Computed values

| crystal | space group | system | method | remark | formation energy [eV per atom] | experiment |
|---|---|---|---|---|---|---|
| CsKNiF4 | P4/mmm | - | PBE+U | - | -2.7 | - |
| tetragonal potassium lanthanum cobalt oxide KLaCo2O6 | P4/mmm | - | vdW-DF | doubtful: it includes the strain energy of another functional's geometry | -1.8 | - |
| HfOHCl | Pmm2 | - | DFT-PBE | - | -1.1 | - |
| orthorhombic lithium europium neodymium silicide Li2EuNdSi3 | Cmcm | - | PBE+U | - | -0.5 | - |
| Na2Ga2Se3Te | P3m1 | - | rev-vdW-DF2 | - | -0.2 | - |
| orthorhombic potassium niobium oxide | - | - | MACE-MPA-0+D3(BJ) (machine-learned potential) | - | -2.7 | formation enthalpy = -1336 kJ/mol, or -2.769 eV/atom (orthorhombic perovskite, powder, 298 K, oxide melt solution calorimetry with thermochemical cycle) |
| tetragonal lead hafnium titanium oxide Pb2HfTiO6 | P4mm | - | DFT-PBEsol | - | -2.5 | - |
| rhombohedral In5PAs2Sb2 | R3m | - | PET-OMat-S (machine-learned potential) | - | -0.2 | - |
| orthorhombic Bi2Ag2SO3 | Imm2 | - | revTPSS | doubtful: it includes the strain energy of another functional's geometry | -0.5 | - |
| trigonal AgSb2AlSe5 | P3m1 | - | DFT (LDA) | doubtful: it includes the strain energy of another functional's geometry | -0.3 | - |
| monoclinic lead gallium telluride Pb2Ga2Te5 | Cm | - | DFT-PBE | doubtful: it includes the strain energy of another functional's geometry | -0.2 | - |
| Ti3AlC | Pm-3m | - | DFT-PBEsol | - | -0.6 | - |
| monoclinic C5Si7 | Cm | - | PET-OMat-S (machine-learned potential) | - | 0.5 | - |
| cubic Sn3GeTe4 | Pm-3m | - | DFT-r2SCAN | doubtful: it includes the strain energy of another functional's geometry | -0.2 | - |
| rhombohedral Co4GeSi3 | R3 | - | TPSS | doubtful: it includes the strain energy of another functional's geometry | -0.6 | - |
| zinc-blende AlAs | F-43m | - | DFT-PBEsol | - | -0.4 | formation enthalpy = -29 kcal/mol |
| monoclinic NbZr2CN2 | Cm | Cm-type order, 44% pairs of dissimilar atoms | MACE-MPA-0 (machine-learned potential) | - | -0.9 | - |
| CoAuSi2As2 | R3m | - | MACE-MPA-0 (machine-learned potential) | - | 0.0 | - |
| tetragonal lead iron bismuth oxide Pb2FeBiO6 | P4/mmm | - | DFT-PBE | - | -1.0 | - |
| rhombohedral AlB12C2 | R-3m | - | DFT (LDA) | doubtful: it includes the strain energy of another functional's geometry | 0.0 | - |
| trigonal Zn5PbSe3Te3 | P3m1 | - | PET-OMAD-S+D3(BJ) (machine-learned potential) | - | -0.4 | - |
| rhombohedral CaB3C3 | R3m | - | DFT-PBE | doubtful: it includes the strain energy of another functional's geometry | 0.0 | - |
| rock-salt gallium(III) phosphide | Fm-3m | - | PBE+D3 | doubtful: it includes the strain energy of another functional's geometry | -0.1 | GaP (F-43m): formation enthalpy = -103 kJ/mol (from red phosphorus, at 298 K, by solution calorimetry in liquid tin) |
| trigonal copper indium scandium oxide Cu2InScO4 | P-3m1 | - | DFT (LDA) | - | -2.0 | - |